Simulation summary

Calculations on KLaTe2 [R-3m, no. 166] with LDA yield a cell volume per atom of 36 Å³/atom. Experimentally, KLaTe2 (R-3m) has a volume of 38.36 Å³/atom (diffraction). With PBE, we obtain for TiMo3C4 [C2/m] (-1% biaxial strain in the (001) plane) a mean density of states in a window of roughly ±0.2 eV centred on E_F of 0.443 states/eV per atom. Calculations on a 2D sheet of BiPSeTe2 with PBE yield an enthalpy of formation of 0.0 eV/atom. Calculations on LaY2ScO6 [R3, no. 146] with LDA yield an average electron effective mass of 0.79 m_e. With MACE-MPA-0 (machine-learned potential), we obtain for rock-salt ZnO a G_H of 67.04 GPa, an E_VRH of 179.2 GPa, a second-order elastic constant C11 of 241.7 GPa, a second-order elastic constant C12 of 153.1 GPa, a second-order elastic constant C44 of 88.50 GPa and a ν_VRH of 0.337. Experimentally, ZnO (P63mc) has a shear modulus of 45.6 GPa (polycrystal, 298 K) and a Young's modulus of 129 GPa (approximate, value used for microwire). Experimentally, ZnO (zincite, P63mc) has a Poisson's ratio of 0.357. With PBEsol, we obtain for CuCrOS [Pm] a net spin moment of 0.0 μ_B/atom. Calculations on antiperovskite ZnCNi3 with MACE-MPA-0 (machine-learned potential) yield a bulk modulus of 181 GPa. With TPSS, we obtain for Pb3C2Ge [Cmc21] (remark: doubtful: it includes the strain energy of another functional's geometry) an enthalpy of formation of 1.2 eV/atom. With GW (G0W0@PBE), we obtain for OsRuAs4 [P2/m] (-1.5% uniaxial strain along [001]) a calculated bandgap of 0.9 eV. With PBE, we obtain for TiVSi4 [Amm2, no. 38] (biaxially strained by +3.6% in the (001) plane, cell otherwise fixed) a mean density of states in a window of roughly ±0.2 eV centred on E_F of 0.554 states/eV per atom. Calculations on Al2SnO5 [P-1] (-0.8% biaxial strain in the (001) plane) with PBE yield a strain energy E_s of 1.056 meV atom⁻¹ and a mean in-plane stress σ_∥ (positive = tensile) of -1.769 GPa. Calculations on ZrWC2 [P-6m2, no. 187] (+1.2% biaxial strain parallel to (0001)) with PBEsol yield a lattice parameter a of 3.070 Å, a c-axis lattice parameter of 5.752 Å, a theoretical density of 10.57 g cm⁻³, an average nearest-neighbor distance ⟨d_NN⟩ of 2.243 Å, a shortest bond length from Zr to its first coordination sphere of 2.369 Å and a longest center-to-vertex distance in the Zr coordination polyhedron of 2.369 Å. With PBEsol, we obtain for rhombohedral Sb ([11-20] axis strained uniaxially by -1%) a lattice parameter a of 4.331 Å, a c-axis lattice parameter of 11.08 Å, a theoretical density of 6.790 g cm⁻³, an average nearest-neighbor distance ⟨d_NN⟩ of 2.921 Å, a shortest bond length from Sb to its first coordination sphere of 2.921 Å and a longest center-to-vertex distance in the Sb coordination polyhedron of 3.298 Å. When unstrained Sb (A7, alpha-arsenic type, R-3m) is measured, a = 4.3, c = 11.252 Å. When unstrained Sb (grey, R-3m) is measured, the density is 6.69 g/cm³. Calculations on In2AlN3 [P-3m1] with vdW-DF-cx yield a lowest q = 0 optical phonon frequency ν_opt (minus sign if imaginary) of 114.1 cm^-1. With PET-OMAD-S (machine-learned potential), we obtain for ZrTiN2 [P4/mmm] (at 6 GPa) a lowest q = 0 optical phonon frequency ν_opt (minus sign if imaginary) of 231.8 cm^-1. With PBEsol, we obtain for ZrTi2N3 [P2/m] an enthalpy of formation of -1.9 eV/atom. Calculations on InAlPSb [R3m, no. 160] with HSE06 yield a calculated bandgap of 0.9 eV. Calculations on WMoTe4 [Pmmn, no. 59] ([001] axis strained uniaxially by -1.5%) with LDA yield a calculated bandgap of 0.8 eV. With PBE, we obtain for Al4NPSb2 [R3m, no. 160] an enthalpy of formation of -0.2 eV/atom. With PBE, we obtain for Rb2SCl3I3 [R3m] a calculated E_g^dir of 1.262 eV. Calculations on HfSSe [P3m1, no. 156] (P3m1-ordered, unlike-pair fraction 25%) with r²SCAN+D3(BJ) yield an enthalpy of formation of -1.7 eV/atom. Calculations on Hg3Sb2P4 [P-43m, no. 215] with r²SCAN (remark: doubtful) yield a mean density of states in a window of roughly ±0.2 eV centred on E_F of 0.138 states/eV per atom. With LDA, we obtain for Ti3AlC [Pm-3m] a mean density of states in a window of roughly ±0.2 eV centred on E_F of 0.589 states/eV per atom. Calculations on SnSeTe [P3m1] with LDA yield a cell volume per atom of 26 Å³/atom.